First-principles data

Compound & Symmetry & System & measured & Theory & Remark & Volume [Å³ per atom] \\
\hline
NaS & P6_3/mmc & at 6 GPa & NaS (R-3m) at ambient pressure: volume 26.23 Å³/atom (diffraction) & PET-OMat-S (machine-learned potential) & - & 19.1 \\
WGePbO6 & P2 & at 0.5 GPa & - & PBEsol & - & 19.4 \\
Ru6PtNi & P-6m2 & - & - & PBEsol & - & 13.2 \\
24R-ZnS & R3m & +2% uniaxial strain along [0001] & unstrained ZnS (4-layer polytype, P63mc): volume 19.81 Å³/atom (diffraction) & PBEsol & - & 19.4 \\
IrNiSi2 & Pmm2 & +1% biaxial strain in the (001) plane & - & PBEsol & - & 12.6 \\
TaW7 & C2/m & -2.25% biaxial strain in the (001) plane & - & EAM (force field) & - & 15.7 \\
Ti2MnOs & Fm-3m & at 3 GPa & - & PBE & - & 13.9 \\
GaVC2 & P63mc & - & - & PET-OMAD-S (machine-learned potential) & - & 11.9 \\
ordered BaZr0.5Ti0.5O3 & P4/mmm & -1.5% biaxial strain in the (001) plane & - & PBE & - & 13.9 \\
Sr2Mn2ZnAs3 & I4mm & - & - & PBEsol & not the ground state & 21.5 \\
Ba2FeTeO6 & P4/mmm & P4/mmm order with 67% unlike pairs & - & MACE-MPA-0 (machine-learned potential) & - & 14.9 \\
KTaO3 & Pm-3m & -2.4% biaxial strain in the (001) plane & unstrained KTaO3 (Pm-3m): volume 12.69 Å³/atom (298 K, diffraction) & PET-OMat-S (machine-learned potential) & - & 12.6 \\
rutile SnO2 & P42/mnm & - & volume 11.91 Å³/atom (diffraction) & r2SCAN & - & 12.1 \\
ordered In0.5Ga0.5Sb & P3m1 & - & - & PBE+D3 & - & 32.8 \\
HfSSe & P3m1 & - & - & r²SCAN+rVV10 & - & 23.7 \\
LaSnPb2 & P4/mmm & - & - & PET-MAD-S 1.6 (machine-learned potential) & - & 29.2 \\
NbVN2 & P3m1 & -0.5% biaxial strain in the (0001) plane & - & PBE & - & 9.8 \\
ordered Ta0.125Nb0.875N & Fmm2 & -2% uniaxial strain along [001] & - & PET-MAD-S 1.6 (machine-learned potential) & - & 10.8 \\
CaCuP & P6_3/mmc & +3% uniaxial strain along [0001] & - & PBEsol & - & 18.2 \\
Ti3C2Si MAX phase & - & -0.5% uniaxial strain along [1-100] & unstrained Ti3C2Si (P63/mmc): volume 12.06 Å³/atom (diffraction) & PET-OMat-S (machine-learned potential) & - & 12.1 \\
Cr2FeCoO6 & R3 & - & - & PBEsol & - & 9.3 \\
CSi4 & Imma & - & - & PET-MAD-S 1.6 (machine-learned potential) & - & 15.6 \\
ordered RuCl1.5Br1.5 & Pm & - & - & PBE+D3(BJ) & - & 24.5 \\
InAlO3 & P63/mmc & +1% biaxial strain in the (10-10) plane & - & LDA & - & 10.8 \\
ordered Ba0.5Ca0.5F2 & R-3m & -0.75% biaxial strain in the (11-20) plane & - & PBE & - & 17.4 \\
Al4Zr2C5 & R-3m & -1.5% biaxial strain in the (0001) plane & unstrained Al4Zr2C5 (R3m): volume 11.86 Å³/atom (diffraction) & PBEsol & - & 11.6 \\
PbSi5C3Ge3 & Pm & - & - & PBEsol & - & 16.3 \\
wurtzite CuCl & - & +3% biaxial strain in the (0001) plane & unstrained CuCl (P63mc): volume 21.25 Å³/atom (diffraction) & GFN1-xTB (tight binding) & - & 21.4 \\
Mo3SnS8 & P-6m2 & - & - & GFN1-xTB (tight binding) & doubtful: it relaxed to a cell whose proportions differ from the given one's by over 8% & 17.5 \\
CdZnGa4O8 & F-43m & - & - & LDA & - & 10.6 \\
HfTi2VSi4 & Pmmm & - & - & r2SCAN & - & 14.8 \\
Pd3Bi2AlCl2 & I-4m2 & at 2 GPa & - & r²SCAN+rVV10 & - & 21.0 \\